V₂P₂O₇ (C2/m)
functional: r2SCAN
net moment: 0.00 μB per atom

cubic antiperovskite Mn₃AgN
functional: r2SCAN
largest atomic moment: 3.30 μB
magnetisation: 1.96 T
size of the spin polarisation at Fermi level: 19 %
lead of parallel spins over the best other order: 12.1 meV per magnetic atom
expt.: ordered moment 3.1 μB (powder, for Mn, 4.2 K, neutron diffraction)

Cs3Co2O5 (Pm), transition: Curie
functional: r2SCAN+U linear response
mean-field Curie temperature by linear response: 933 K
Curie-Weiss temperature by linear response: -922 K
magnon bandwidth by linear response: 136 meV

Co₂OF₃ (Imma)
functional: r2SCAN+U
calculated band gap once filled with Li: 1.35 eV